Computed values

Measurements on UCuSb2 (P4/nmm) find c = 9.64 Å. Calculations on UCuSb2 (space group P4/nmm) with PBEsol yield a lattice constant a of 4.295 Å and a c lattice constant of 9.293 Å. Calculations on Ga6 N5 P1 (space group R3, no. 146) with r2SCAN yield a lattice constant a of 5.707 Å and a c lattice constant of 16.14 Å. Calculations on Pt3 S1 Se2 Te3 (space group Cm, no. 8) with r2SCAN+rVV10 yield a lattice constant a of 12.21 Å, a cell parameter along the b axis of 3.878 Å and a c lattice constant of 8.453 Å. With r2SCAN, we obtain for the point defect Hf(Pt) in Co1 Pt3 (space group Pm-3m, no. 221) (sublattice concentration 1/24) a lattice constant a of 3.883 Å, an average distance from the dopant site to its 12 nearest neighbors of 2.757 Å and a relative change in volume per atom of 0.987 %. Calculations on the point defect Ge(C) (site 3 of 8) in 24R-silicon carbide (dopant: Ge, 12.5%) with r2SCAN yield a lattice constant a of 3.098 Å, a c lattice constant of 64.79 Å, an average distance from the dopant site to its 4 nearest neighbors of 2.406 Å and a relative change in volume per atom of 8.539 %. With PBEsol, we obtain for S substituting for Te (4-fold site) in V4AgTe8 (space group I-4m2) (1 in 16) a lattice constant a of 7.629 Å, a c lattice constant of 10.82 Å, an average distance from the dopant site to its 4 nearest neighbors of 2.490 Å and a relative change in volume per atom of -2.455 %. Calculations on TaMoRuPt (space group Pmmm) with r2SCAN yield a lattice constant a of 3.983 Å, a cell parameter along the b axis of 3.939 Å, a c lattice constant of 3.908 Å, a theoretical density of 15.52 g/cm3, a mean nearest-neighbor separation of 2.774 Å and an average distance between Ta and its 12 nearest neighbours of 2.788 Å. Calculations on the point defect Hf(Ag) in Ag1 Ti2 (space group I4/mmm, no. 139) (sublattice concentration 1/9) with r2SCAN yield a lattice constant a of 2.924 Å, a c lattice constant of 12.13 Å, an average distance from the dopant site to its 12 nearest neighbors of 2.946 Å and a relative change in volume per atom of 1.193 %. Calculations on the point defect Co(Fe) (14-fold site) in Al2 Fe3 Ga1 (space group P4/mmm, no. 123) (sublattice concentration 1/12) with PBEsol yield a lattice constant a of 2.850 Å, a c lattice constant of 8.514 Å, an average distance from the dopant site to its 14 nearest neighbors of 2.626 Å and a relative change in volume per atom of -0.230 %. With r2SCAN, we obtain for BaNi3Zn2 (space group P6/mmm) a lattice constant a of 5.413 Å and a c lattice constant of 3.826 Å. Calculations on the point defect Ni(Co) (8-fold site) in Co3 Ga4 Mn1 (space group P4/mmm, no. 123) (sublattice concentration 1/12) with PBEsol yield a lattice constant a of 2.782 Å, a c lattice constant of 12.20 Å, an average distance from the dopant site to its 8 nearest neighbors of 2.477 Å and a relative change in volume per atom of 0.289 %. With r2SCAN, we obtain for the point defect B(C) (site 4 of 4) in C4 Nb1 Ta7 (space group P3m1, no. 156) (dopant: B, 25%) a lattice constant a of 3.126 Å, a c lattice constant of 19.90 Å, an average distance from the dopant site to its 6 nearest neighbors of 2.232 Å and a relative change in volume per atom of 1.413 %.